With PBE+D3(BJ), we obtain for Zn<sub>2</sub>SeS in P-4m2 a calculated direct band gap of 1.646 eV.

With PBEsol, we obtain for manganese monoselenide in P6<sub>3</sub>/mmc (at 4 GPa) (remark: not the ground state) a cell volume per atom of 16.1 Å^3/atom. In the lab, MnSe (P63mc) at ambient pressure shows a volume of 24.70 Å³/atom (diffraction).

With MACE-MPA-0 (machine-learned potential), we obtain for rhombohedral germanium(II) telluride (at 1.5 GPa) (remark: without LO-TO splitting) a highest Γ-point phonon frequency of 109 1/cm. In the lab, GeTe (rhombohedral ferroelectric, R3m) at ambient pressure shows a highest zone-centre phonon of 127 cm⁻¹ (Raman scattering).

With r²SCAN+rVV10, we obtain for AlSb<sub>2</sub>AsTe<sub>5</sub> in P3m1 (remark: doubtful) a near-Fermi-level density of states (DOS, window half-width ≈ 0.2 eV) of 0.179 states/eV per atom.

With PET-OMat-S (machine-learned potential), we obtain for Ti<sub>5</sub>TaC<sub>4</sub> in P3m1 a frequency of the lowest Γ-point optical mode (negative values denote imaginary frequencies) of -51.17 1/cm.

Calculations on Ba2ZrTiO6 in P4mm (-3.6% biaxial strain in the (001) plane, other dimensions held) with PBE yield a mean biaxial stress (tension positive) of -15.93 GPa.

Calculations on In7Sn in P-6m2 with PBEsol yield a cell volume per atom of 25.6 Å^3/atom.

With PET-OMat-S (machine-learned potential), we obtain for ErHfC<sub>4</sub> in Pmmm a ΔE<sub>f</sub> of 0.28 eV/atom.

With PBEsol, we obtain for GaAlAs<sub>2</sub> in P3m1 (-0.75% biaxial strain in the (0001) plane) a strain component in the direction normal to (0001) of 0.352 %.

With PBE+D3(BJ), we obtain for TiSnNbS6 in P3m1 a lattice parameter along the a axis of 3.459 Å, a lattice parameter c of 17.06 Å, a ρ of 4.246 g/cm^3, an average distance from each atom to its closest neighbor of 2.484 Å, a d<sub>min</sub>(Sn–first shell) of 2.526 Å and a distance from Sn to its farthest first-shell neighbor of 2.530 Å.

Calculations on ZnIn<sub>2</sub>GeO<sub>6</sub> in P-6m2 with r2SCAN yield a cell volume per atom of 12.0 Å^3/atom.

With PBEsol, we obtain for hafnium(IV) silicate in P312 a cell volume per atom of 22.9 Å^3/atom. Experiment gives HfSiO4 (I41/amd) a volume of 10.73 Å³/atom (diffraction).